With GGA-PBEsol, we obtain for Na3InCl6 [R-3] a calculated electronic band gap of 3.67 eV.
With r²SCAN50, we obtain for AuInGeSe4 [I-4] a calculated electronic band gap of 3.68 eV.
Calculations on C6H6S6 [P2_1/c] (at 6 gigapascals) with HSE06+D3 yield a V/N of 10.9 Å³ per atom. When C6H6S6 (P21/c) at ambient pressure is measured, the volume is 13.81 Å³/atom (293 K, diffraction).
With MACE-MPA-0 (machine-learned potential), we obtain for CdSnBi2 [Pmmn] a V/N of 30.1 Å³ per atom.
With PET-MAD-S 1.6 (machine-learned potential), we obtain for VTaSiC3 [P3m1] an incompressibility of 208 GPa.
With PET-OMAD-S (machine-learned potential), we obtain for Be2SnPbAs4 [I-4] a modulus of rigidity (Hill average) of 32.42 GPa, a Hill-averaged Young's modulus of 82.57 GPa, a single-crystal elastic constant C11 of 89.74 GPa, a single-crystal elastic constant C12 of 46.96 GPa, a single-crystal elastic constant C13 of 45.92 GPa and a single-crystal elastic constant C33 of 89.80 GPa.
With HSEsol, we obtain for Sn3SeS3Te2 [P3m1] a N(E) within ~0.2 eV of EF of 0.151 states/eV per atom.
Calculations on Cs3KRb2O6 [Imm2] with r2SCAN meta-GGA yield a calculated direct band gap of 2.325 eV.
Calculations on FeIr6Cu [P4/mmm] with r2SCAN meta-GGA (remark: doubtful) yield a lowest zone-center optical phonon frequency (negative if imaginary) of 82.80 cm-1.
With GGA-PBEsol, we obtain for BiO2 [C2/c] ((001) in-plane biaxial strain of +1%) a conduction-band effective mass of 0.59 mₑ.
Calculations on YCoZn4 [F-43m] (at 2.5 gigapascals) with PBE0 yield a calculated direct band gap of 1.210 eV.
Calculations on RuOCl2 [Immm] with rVV10 yield a calculated electronic band gap of 0.00 eV.
Calculations on Co2Cu3 [R-3m] with PET-OMat-S (machine-learned potential) yield a lowest zone-center optical phonon frequency (negative if imaginary) of 68.72 cm-1.
Calculations on La2MoWN6 [R3] with PET-OMat-S (machine-learned potential) yield a V/N of 13.2 Å³ per atom.
Calculations on Ta3Co2Mo4 [P-3m1] with MACE-MPA-0 (machine-learned potential) yield a lowest zone-center optical phonon frequency (negative if imaginary) of 68.82 cm-1.
Calculations on Ba2MgMoO6 [Fm-3m] with EV93 yield a conduction-band effective mass of 1.18 mₑ.
With GGA-PBEsol, we obtain for AgInTe2 [Pca2_1] a formation energy of -0.16 eV atom⁻¹. In the lab, AgInTe2 (I-42d) shows a formation enthalpy of -123 kJ/mol, or -0.3187 eV/atom.
With r2SCAN meta-GGA, we obtain for Li2Ga3AlIn2 [Immm] (in the unit cell of Zn2Ga3AlIn2) an average nearest-neighbor distance ⟨dNN⟩ of 2.950 Å and an avg. NN distance at the Li site (12 neighbors) of 2.970 Å.
Calculations on K4NaLiB2P4 [Cm] (at 1 gigapascals) with r2SCAN meta-GGA yield a conduction-band effective mass of 0.94 mₑ.
With r²SCAN-L, we obtain for Hf3Ta4TiSi4 [Amm2] (+2% biaxial strain parallel to (001), zero out-of-plane strain) a calculated electronic band gap of 0.00 eV.
With r²SCAN+SOC, we obtain for MgGa2SnN4 [Pmm2] a formation energy of -0.33 eV atom⁻¹.
Calculations on SnSi7C2 [Cm] ((001) in-plane biaxial strain of -0.8%) with GFN1-xTB (tight binding) yield a calculated electronic band gap of 0.00 eV.
Calculations on Sc3Ni2Al [P4/mmm] with HSE06 hybrid DFT yield a lowest zone-center optical phonon frequency (negative if imaginary) of 103.8 cm-1.
With HSE06 hybrid DFT, we obtain for TiNbRu2Co2 [Imm2] (+2.25% biaxial strain parallel to (010), zero out-of-plane strain) a calculated electronic band gap of 0.00 eV.